Calculated properties

* Be3ZnTe4 (R3m): LDA calculated widest gap near the Fermi level 2.085 eV, calculated gap between filled and empty levels 2.085 eV
* thortveitite-type Cd2As2O7 (C2/m), N substituting for O (site 2 of 3), 1 in 21: HSE06@PBE (remark: doubtful) calculated widest gap near the Fermi level 2.079 eV
* MgCdZnTe3 (P3m1), neutral point defect Cd_Te (next to 3 Mg and 1 Zn), 24 atoms per supercell: r2SCAN+D4 calculated widest gap near the Fermi level 1.014 eV, calculated gap between filled and empty levels 0.000 eV
* ScTlS2 (P63/mmc): PBE0 calculated widest gap near the Fermi level 2.135 eV, calculated gap between filled and empty levels 2.135 eV; vs measured: band gap = 1.51 eV (optical)
* Li2HfWO6 (R3): GGA-PBE calculated widest gap near the Fermi level 3.073 eV, calculated gap between filled and empty levels 3.073 eV
* KPd2O3 (R-3m): GGA-PBE calculated widest gap near the Fermi level 0.347 eV, calculated gap between filled and empty levels 0.316 eV
* KNaLi6Pb2O8 (P1), neutral Pb-on-Li antisite (site 6 of 6), 36-atom cell: GGA-PBEsol calculated widest gap near the Fermi level 1.133 eV, calculated gap between filled and empty levels 0.000 eV
* ordered Sb2S1.5Te1.5, two-dimensional structure: PBE+D3(BJ) calculated widest gap near the Fermi level 0.572 eV, calculated gap between filled and empty levels 0.572 eV